Calculated properties

K2Te in Fm-3m, +3% uniaxial strain along [001] by r2SCAN meta-GGA => volume 46 Å³/atom; vs experimental value: unstrained K2Te (Fm-3m): volume = 45.15 Å³/atom (diffraction)
Au5Sn2 in P4/mmm by r2SCAN+SOC => volume 20 Å³/atom
B1 Cu1 Hg2 S4 in I-4 by DFT-LDA => volume 18 Å³/atom
HfPd6Zn in P4/mmm, +1.5% biaxial strain in the (001) plane by DFT-LDA => volume 15 Å³/atom
TiTaNi2Al4 in Pmm2 by HSE03+SOC => volume 14 Å³/atom
ZrRu3B in Pm-3m by mBEEF => volume 14 Å³/atom
magnesium lead tin sulfide MgPb2SnS4 in P2/m by DFT (PBEsol) => volume 23 Å³/atom
Cs1 Na2 O6 Rb1 Ti2 in Amm2 by r2SCAN meta-GGA => volume 15 Å³/atom
Al1 As2 B3 P2 in P3m1, (0001)-plane biaxial strain: -1% by HSEsol => volume 14 Å³/atom
chalcopyrite CuGaTe2 in I-42d by HSE06 hybrid DFT => volume 28 Å³/atom
As1 In4 N1 P1 Sb1 in Cm by r2SCAN meta-GGA => volume 25 Å³/atom
Y-Ag-Zn compound Y3AgZn2 in P4/mmm by DFT (PBEsol) => volume 22 Å³/atom
lanthanum yttrium sulfide La3YS6 in P3m1, (11-20)-plane biaxial strain: -1% by DFT (PBEsol) => volume 25 Å³/atom
Hf1 Pt1 S2 Se2 in P3m1 by r2SCAN+D3(BJ) => volume 22 Å³/atom
Zr-Co-Cu compound Zr2Co2Cu in Immm by r2SCAN meta-GGA => volume 15 Å³/atom
Ni5SiAs in P4/mmm by DFT-LDA => volume 11 Å³/atom
F1 Ga1 O4 W1 in P4/nmm by HSE06 hybrid DFT => volume 13 Å³/atom
Mg2ZnN2 in I4/mmm, +1% uniaxial strain along [100] by vdW-DF-C09 => volume 12 Å³/atom
Ca-Y-Pt-Zn compound CaYPt4Zn2 in P-6m2 by r2SCAN+SOC => volume 19 Å³/atom
Ti2B in R-3m by PET-OMat-S (machine-learned potential) => volume 14 Å³/atom
BaCuAl2 in R-3m by r2SCAN-L => volume 25 Å³/atom
barium lutetium bismuth oxide Ba2LuBiO6 in Fm-3m by SevenNet-l3i5+D3(BJ) (machine-learned potential) => volume 16 Å³/atom
As3 Ga1 In3 Sb1 in Amm2 by r2SCAN+D3(BJ) => volume 28 Å³/atom
Ca-Ag-In compound CaAg2In in Fm-3m, 3 GPa by r2SCAN meta-GGA => volume 21 Å³/atom
Au2 Ba1 Se2 Si1 Te2 in C2 by DFT (PBEsol) => volume 29 Å³/atom
Ca1 O8 P2 Zr1 in P-3m1 by SevenNet-0 (machine-learned potential) => volume 14 Å³/atom
L10 MnPd, +1% uniaxial deformation along [001] by rSCAN => volume 15 Å³/atom; vs experimental value: unstrained MnPd (P4/mmm): volume = 14.84 Å³/atom (diffraction)
Au2 Br2 Cs1 F4 Rb1 in Cm by WC (remark: doubtful: it relaxed to a cell whose proportions differ from the given one's by over 8%) => volume 25 Å³/atom
niobium nitride Nb4N5 in I4/m, (001)-plane biaxial strain: -0.8% by HSEsol => volume 11 Å³/atom; vs experimental value: unstrained Nb4N5 (I4/m): volume = 11.28 Å³/atom (diffraction)
InAlN2 in R-3m, at 7.5 GPa by SCAN => volume 10 Å³/atom
Mg4ZnSe5 in R3m by r2SCAN meta-GGA => volume 26 Å³/atom
BaAg2Sn2 in I4/mmm, -0.75% biaxial strain in the (100) plane by DFT (PBEsol) => volume 26 Å³/atom; vs experimental value: unstrained BaAg2Sn2 (I4/mmm): volume = 26.26 Å³/atom (diffraction)